Simulation summary

beryllium zinc selenide (Be₂ZnSe₃) (space group Cc), (010) surface, 11.3 Å thick layer by DFT-LDA → calculated E_g^dir 2.777 eV
copper zinc aluminum telluride (CuZn₂AlTe₄) (space group I-42m), Pb-on-Al substitution, 1 in every 5 substituted by r2SCAN+rVV10 → total spin moment m_s of the cell 1 μ_B, maximum local spin moment 0.104 μ_B
intermetallic RuAg₆Ir₂ (space group Immm) by DFT (PBEsol) → ΔE_f 0.5 eV atom⁻¹
Ba2SrCaSe3S (space group Pm) by hybrid DFT (HSE06) (remark: doubtful) → m_e* 0.42 m0
zinc vanadium oxide (Zn₂VO₄) (space group Imma) by r2SCAN+D3(BJ) → maximum local spin moment 0.874 μ_B
intermetallic CaRhZn (010) surface (space group Pnma), 8.7 Å thick layer by DFT-LDA → work function Φ 3.0 eV
Ga6NPAs4 (space group Cm), neutral As vacancy (site 2 of 4), 36-atom cell, from the pure elements by PET-MAD-S 1.6 (machine-learned potential) → energy of formation 2.6 eV
Y3Pd2Sn3 (space group P-62m), (10-10) surface, 19.6 Å film by hybrid DFT (HSE06) (remark: doubtful) → density of states within about 0.2 eV of the Fermi energy 0.504 states/eV per atom
potassium nickel rhodium chloride (KNiRhCl₆) (space group P312), neutral Cl-site vacancy, 27 atoms per supercell, pure elements as reference by WC (remark: doubtful: it includes the strain energy of another functional's geometry) → energy of formation 2.5 eV
Ca1 I1 Mg1 Sb1, Bi-on-Ca substitution in a sheet, 1 in every 8 substituted by HLE17 (remark: doubtful: the moment doesn't fit the electron count, so bands are partly filled on this k-mesh) → total spin moment m_s of the cell 0.778 μ_B, maximum local spin moment 0.296 μ_B
Ta4WC2N3 (space group P3m1), V substituting for Ta (site 2 of 4), 1 in 16 by r2SCAN+SOC → density of states within about 0.4 eV of the Fermi energy 0.287 states/eV per atom
stannite Cu₂ZnSiTe₄ (space group I-42m), Co-on-Si substitution, 1 in every 4 substituted by DFT (r2SCAN) → a-axis lattice constant 5.959 Å, c lattice constant 11.91 Å, mean dopant–neighbour distance over the 4 closest atoms 2.528 Å, lattice volume change on a per-atom basis -0.580 %
intermetallic Au₂Cu₁₃ (space group P-1), Ag-on-Au substitution, 1 in every 4 substituted by HSE12 → density of states within about 0.4 eV of the Fermi energy 0.220 states/eV per atom
Mo2 S1 Se2 Te1, As-on-Se substitution (site 2 of 2) in a sheet, 1 in every 12 substituted by hybrid DFT (HSE06) (remark: doubtful: it includes the strain energy of another functional's geometry) → substitutional energy 1.8 eV
WSSe (space group Pm) by r2SCAN+D3(BJ) → calculated bandgap 1.1 eV [expt.: WSSe (P3m1): optical gap = 1.84 eV (film, 1 layer, photoluminescence band centre)]
BaCaZn2Ge2 (space group P-3m1) by DFT (PBEsol) → elastic stiffness coefficient c33 33.56 GPa, elastic stiffness coefficient c44 42.32 GPa, ν_VRH 0.200, speed of sound (longitudinal, polycrystalline) 3.982 km s⁻¹, transverse sound velocity v_t of the polycrystalline aggregate 2.438 km s⁻¹, θ_D from elastic constants 279.4 K